Computed values

Crystal, Symmetry, Functional, Result, measured
Au3 Sc1, "Pmmn, no. 59", DFT-r2SCAN, electron phonon coupling lambda 0.29; three lowest branches share of lambda 24 %; superconducting temperature 0.00 K; superconducting temperature anisotropic 0.00 K; Sommerfeld coefficient with phonon enhancement 4.5 mJ/(K² mol of formula units); states of both spins at Fermi level 0.37 per eV per atom, -
B2 ScIr, Pm-3m, DFT-r2SCAN, electron phonon coupling lambda 0.04; three lowest branches share of lambda 55 %; superconducting temperature 0.00 K; superconducting temperature anisotropic 0.00 K; Sommerfeld coefficient with phonon enhancement 0.82 mJ/(K² mol of formula units); states of both spins at Fermi level 0.17 per eV per atom, -
L12 ScPt₃, -, DFT-r2SCAN, electron phonon coupling lambda 0.33; three lowest branches share of lambda 45 %; superconducting temperature 0.00 K; superconducting temperature anisotropic 0.00 K; Sommerfeld coefficient with phonon enhancement 9.4 mJ/(K² mol of formula units); states of both spins at Fermi level 0.75 per eV per atom, -
Ni2 Sc2 Sn1, "P4/mbm, no. 127", DFT-r2SCAN, electron phonon coupling lambda 0.44; three lowest branches share of lambda 20 %; superconducting temperature 0.61 K; superconducting temperature anisotropic 0.90 K; superconducting temperature by McMillan's formula 0.71 K; superconducting temperature by Allen and Dynes formula 0.72 K, -
Al1 C2 Hf4 Sn1, "P-6m2, no. 187", DFT-r2SCAN, electron phonon coupling lambda 0.28; three lowest branches share of lambda 24 %; superconducting temperature 0.00 K; superconducting temperature anisotropic 0.00 K; Sommerfeld coefficient with phonon enhancement 6.6 mJ/(K² mol of formula units); states of both spins at Fermi level 0.27 per eV per atom, -
Au2 Ba1, "P6/mmm, no. 191", PBEsol + spin-orbit coupling, electron phonon coupling lambda 0.30; three lowest branches share of lambda 60 %; superconducting temperature 0.00 K; superconducting temperature anisotropic 0.00 K; Sommerfeld coefficient with phonon enhancement 3.1 mJ/(K² mol of formula units); states of both spins at Fermi level 0.34 per eV per atom, -
Fe1 Pd6 Zr1, "P4/mmm, no. 123", DFT-PBEsol, "electron phonon coupling lambda (carriers by spin, minority) 0.13; transport electron phonon coupling (carriers by spin, minority) 0.16", -
Zr2ZnN, Cmcm, DFT-r2SCAN, electron phonon coupling lambda 0.64; three lowest branches share of lambda 34 %; superconducting temperature 3.3 K; superconducting temperature anisotropic 3.7 K; superconducting temperature by McMillan's formula 3.9 K; superconducting temperature by Allen and Dynes formula 4.1 K, -
N1 Re3, "P-6m2, no. 187", DFT-r2SCAN, electron phonon coupling lambda 0.49; three lowest branches share of lambda 35 %; superconducting temperature 1.7 K; superconducting temperature anisotropic 1.9 K; superconducting temperature by McMillan's formula 1.9 K; superconducting temperature by Allen and Dynes formula 2.0 K, -
Mg1 Ni3 Si6, "R-3m, no. 166", DFT-r2SCAN, electron phonon coupling lambda 0.26; three lowest branches share of lambda 19 %; superconducting temperature 0.00 K; superconducting temperature anisotropic 0.00 K; Sommerfeld coefficient with phonon enhancement 6.2 mJ/(K² mol of formula units); states of both spins at Fermi level 0.21 per eV per atom, -
Cu1 Sb2 Sm1, "P4/nmm, no. 129", DFT-r2SCAN, electron phonon coupling lambda 0.40; three lowest branches share of lambda 30 %; superconducting temperature without 4f moments 0.17 K; superconducting temperature anisotropic without 4f moments 0.32 K; superconducting temperature by McMillan's formula without 4f moments 0.21 K; superconducting temperature by Allen and Dynes formula without 4f moments 0.21 K, -
spinel CuRh₂Se₄, -, DFT-r2SCAN, electron phonon coupling lambda 0.83; three lowest branches share of lambda 34 %; superconducting temperature 5.5 K; superconducting temperature anisotropic 5.5 K; superconducting temperature by McMillan's formula 6.0 K; superconducting temperature by Allen and Dynes formula 6.3 K, "electron–phonon coupling constant = 0.64 (cubic spinel, ceramic, by McMillan's formula, specific heat and Tc), superconducting temperature = 3.5 K (spinel)"
Hg7 Rb2, "P-3m1, no. 164", PBEsol + spin-orbit coupling, electron phonon coupling lambda 0.73; three lowest branches share of lambda 29 %; superconducting temperature 1.2 K; superconducting temperature anisotropic 1.5 K; superconducting temperature by McMillan's formula 1.3 K; superconducting temperature by Allen and Dynes formula 1.4 K, -
FePd6Cu, P4/mmm, DFT-PBEsol, "electron phonon coupling lambda (carriers by spin, minority) 0.33; transport electron phonon coupling (carriers by spin, minority) 0.36", -
Ca2PdZn2, Immm, DFT-r2SCAN, electron phonon coupling lambda 0.42; three lowest branches share of lambda 44 %; superconducting temperature 0.29 K; superconducting temperature anisotropic 0.44 K; superconducting temperature by McMillan's formula 0.36 K; superconducting temperature by Allen and Dynes formula 0.37 K, -
D019 titanium trialuminide, -, DFT-r2SCAN, electron phonon coupling lambda 0.42; three lowest branches share of lambda 30 %; superconducting temperature 0.72 K; superconducting temperature anisotropic 0.97 K; superconducting temperature by McMillan's formula 0.82 K; superconducting temperature by Allen and Dynes formula 0.83 K, -